First-principles data

Compound, Space group, System, lab value, Functional, Remark, Result
Sr2MgH6, P-3m1, -, -, r2SCAN, -, formation enthalpy -0.54 eV atom⁻¹
tetragonal Th2NiC2, I4/mmm, -, -, r2SCAN, -, net magnetic moment μ 0.00 μB per atom
triclinic Ti2V4O9, P-1, -, -, r²SCAN+U, -, crystallographic density Dx 4.77 g/cm^3; formation energy with respect to competing phases 31 meV atom⁻¹
rhombohedral CrVO3, R-3, -, -, r²SCAN+U, -, net magnetic moment μ 0.00 μB per atom
tetragonal Fe3Co, P4/mmm, -, -, "r²SCAN, quasi-harmonic to first order", -, "r2SCAN-calculated average linear thermal expansivity at room temperature 10.3 ×10⁻⁶ K⁻¹; mean αL (r²SCAN, 300–1000 K) 11.3 ×10⁻⁶ K⁻¹; mode-averaged Grüneisen parameter at room temperature calculated with the r²SCAN functional 1.78; (∂P/∂T)_V at room temperature (r2SCAN) 5.83 MPa/K"
hexagonal LaRh3B2, P6/mmm, compare: mixture, -, PBEsol against the same mixture relaxed again, -, formation energy with respect to competing phases (PBEsol) -6 meV atom⁻¹
K2PdAs2, Cmcm, -, -, r²SCAN+rVV10, -, formation enthalpy -0.61 eV atom⁻¹
tetragonal Ni4(PO4)3, I-42d, -, -, r²SCAN+U, not an altermagnet, current spin polarization along the optimal direction 0.00 %; maximum altermagnetic splitting ΔE_max 0.00 eV; mean altermagnetic band splitting 0.000 eV
trigonal SrCd2P2, P-3m1, -, "band gap 1.29 eV (a direct gap, at 298 K, by photoluminescence, on a powder)", HSE06, -, computed Eg^dir 1.48 eV
monoclinic Mg2Cd2TeSe3, C2, -, -, r²SCAN+rVV10, -, V/N 28.7 Å³/atom
Mo3CoB3, Cmcm, "(130) surface, no spin", -, r2SCAN, -, WF 4.78 eV
hexagonal Nb4GaC2, P63/mmc, -, -, r2SCAN, -, V/N 14.3 Å³/atom
tetragonal Ti2MoTl, P4/mmm, -, -, LDA, -, V/N 16.7 Å³/atom
ZrTi3N, Pm-3m, -, -, r2SCAN, -, elastic shear modulus 69 GPa; modulus of elasticity in tension 181 GPa
orthorhombic HgGa2Se3, Pmma, -, -, HSE06, -, computed Eg^dir 1.10 eV; computed electronic band gap Eg with SOC included 0.87 eV
tetragonal AgHg2GaS4, I-42m, -, -, HSE06, -, computed E_gap 1.19 eV
orthorhombic gadolinium chromite, -, -, "density 7.662 g/cm³ (perovskite, from unit-cell volume)", r²SCAN+U, -, crystallographic density Dx 7.63 g/cm^3; formation energy with respect to competing phases -76 meV atom⁻¹
Ti3NbIn2N2, P3m1, "double counting: fixed, bands: r2scan, kelvin: 600", -, r²SCAN+DMFT at 600 K with a fixed double counting, -, "proportion of states on the magnetic ions at the poorer edge of the DMFT band gap, defined as 0 if the gap is absent or set by a broad band 0.00 %"
orthorhombic ferric oxychloride, Pmmn, -, volume 16.47 Å³/atom (diffraction), r²SCAN+U+rVV10, -, V/N 16.4 Å³/atom
orthorhombic Cd4TeSe3, Pmm2, -, -, r²SCAN+rVV10, -, crystallographic density Dx 5.66 g/cm^3; formation energy with respect to competing phases 8 meV atom⁻¹; E_coh 2.64 eV atom⁻¹
orthorhombic TaRhGe(210) slab, Pnma, -, -, r2SCAN, -, WF 4.63 eV
β-disodium disulfide(0001) slab, -, -, -, r²SCAN+rVV10, -, surface energy per unit area 0.51 J/m2
half-Heusler yttrium platinum antimonide, -, -, -, revTPSS, -, crystallographic density Dx 9.51 g/cm^3
trigonal barium nickel tantalate, P-3m1, -, volume 13.53 Å³/atom (diffraction), HSE06, -, V/N 13.5 Å³/atom